Simulation summary

Ce2CdN2Se2 (space group P42/nmc) | r2SCAN+rVV10 | theoretical band gap: 1.12 eV
cubic Ba2MgPoO6 (space group Fm-3m) | DD-RSH-CAM with spin-orbit coupling | theoretical band gap: 3.35 eV
Rb3Pt2Sc3S10 (space group Cm) | hybrid DFT (HSE06) | theoretical band gap: 2.28 eV
trigonal calcium thorium iodide (CaThI4) (space group P3m1) | hybrid DFT (HSE06) | theoretical band gap: 0.83 eV
triclinic CuMn(CO3)2 (space group P-1) | r2SCAN+U | theoretical band gap: 0.78 eV
monoclinic rubidium gold iodide (RbAuI3) (space group C2/m) | HSEsol | theoretical band gap: 1.27 eV [experiment: band gap 1.11 eV (distorted double perovskite, monoclinic, powder absorption spectroscopy)]
rhombohedral mercury tungsten fluoride (HgWF6) (space group R-3) | DFT (r2SCAN) | theoretical band gap: 1.29 eV
rhombohedral lutetium gold oxide (LuAuO2) (space group R-3m) | hybrid DFT (HSE06) | theoretical band gap: 3.55 eV
tetragonal AgThNSe (space group P4/nmm) | HSEsol | theoretical band gap: 1.64 eV
rhombohedral Ba2Zn(BO3)2 (space group R-3m) | DD-r2SCANH with spin-orbit coupling | theoretical band gap: 7.26 eV
monoclinic HgS2O7 (space group P21/c) | DD-r2SCANH with spin-orbit coupling | theoretical band gap: 6.71 eV
orthorhombic strontium manganese bismuth arsenide (Sr2Mn2BiAs3) (space group Imm2) | hybrid DFT (HSE06) | theoretical band gap: 0.30 eV
tetragonal Mn-Au compound Mn2Au3 (space group I4/mmm) | DFT (r2SCAN) | theoretical band gap: 0.00 eV
rhombohedral YCuOSe (space group R-3m) | r2SCAN+rVV10 | theoretical band gap: 1.39 eV [experiment: YCuOSe (P4/nmm): optical gap 2.58 eV (polycrystal, bulk sample)]
CsGaS2 (space group C2) | hybrid DFT (HSE06) | theoretical band gap: 3.55 eV
monoclinic Li2SO4·H2O (space group P21) | hybrid DFT (HSE06) | theoretical band gap: 7.70 eV
orthorhombic zirconium palladium hydride (ZrPdH3) (space group Cmcm) | DFT (r2SCAN) | theoretical band gap: 0.00 eV
rhombohedral CaMgP2Se6 (space group R3) | HSE06+D3 | theoretical band gap: 3.08 eV
KB5O6(OH)4 (space group Aea2) | DD-r2SCANH | theoretical band gap: 10.22 eV
WTcO4Cl2 (space group I4/mmm) | r2SCAN+rVV10 | theoretical band gap: 0.00 eV
hexagonal potassium copper telluride (KCuTe) (space group P-6m2) | hybrid DFT (HSE06) | theoretical band gap: 1.55 eV
monoclinic potassium tin selenide (K2Sn2Se5) (space group C2/c) | hybrid DFT (HSE06) | theoretical band gap: 1.68 eV
monoclinic K2S3O10 (space group C2) | hybrid DFT (HSE06) | theoretical band gap: 7.22 eV
rhombohedral cesium potassium silver antimonide (Cs2KAg3Sb2) (space group R-3m) | hybrid DFT (HSE06) | theoretical band gap: 1.87 eV